{"formula": "Sn2GeSe6", "case": "sheet", "xc": "TPSS", "CBM depth below vacuum [eV]": 5.40}
{"formula": "GeTi3O8", "sg": "R3m, rhombohedral", "xc": "AM05", "E_form [eV per atom]": -2.67}
{"formula": "Ga6PAs5", "sg": "P3m1, trigonal", "case": "(10-10)-plane biaxial strain: +2.4%, cell clamped out of plane", "xc": "GFN1-xTB (tight binding)", "strain energy [meV atom⁻¹]": 11.33, "average in-plane normal stress (+ tensile, − compressive) [GPa]": 3.009}
{"formula": "Nb8CN7", "sg": "C2/m, monoclinic", "xc": "DFT (r2SCAN)", "atomic volume [Å3/atom]": 10.7}
{"formula": "MnSb2Se4", "sg": "C2/m, monoclinic", "case": "AFM stacking of FM (001) layers", "xc": "rVV10", "calculated direct band gap [eV]": 0.379}
{"formula": "CaZn3O4", "sg": "Amm2", "xc": "MACE-MPA-0+D3(BJ) (machine-learned potential)", "polycrystalline transverse sound velocity [km s⁻¹]": 2.210, "Debye temperature derived from elastic moduli [K]": 313.9}
{"formula": "antimony trisulfide", "sg": "R-3m, rhombohedral", "xc": "PET-OMat-S+D3(BJ) (machine-learned potential)", "atomic volume [Å3/atom]": 23.9, "experimental value": "Sb2S3 (Pnma): volume = 24.37 Å³/atom (diffraction)"}
{"formula": "Nb4SiCN2", "sg": "C2/m, monoclinic", "case": "(001) in-plane biaxial strain of +4.5%", "xc": "DFT-LDA", "N(E) within ~0.2 eV of E_F [states/eV per atom]": 0.441, "strain energy [meV atom⁻¹]": 57.10, "average in-plane normal stress (+ tensile, − compressive) [GPa]": 13.95}
{"formula": "hafnium silicate", "sg": "F-43m, cubic", "case": "at a pressure of 1.5 GPa", "xc": "MACE-MPA-0 (machine-learned potential)", "atomic volume [Å3/atom]": 23.1, "experimental value": "HfSiO4 (I41/amd) at ambient pressure: volume = 10.73 Å³/atom (diffraction)"}
{"formula": "zinc indium aluminum oxide (Zn3InAlO6)", "sg": "R3m, rhombohedral", "xc": "DFT (PBE)", "calculated band gap E_g [eV]": 1.57}
{"formula": "niobium phosphide", "sg": "I41md, tetragonal", "case": "(100) in-plane biaxial strain of -0.75%", "xc": "DFT (PBEsol)", "wavenumber of the lowest-lying optical phonon at the Brillouin zone centre (negative if imaginary) [cm^-1]": 186.3}
{"formula": "TaNSe", "sg": "C2/m", "xc": "DFT (r2SCAN)", "⟨d_NN⟩ (Se site, 2-fold coordination) [angstrom]": 2.629}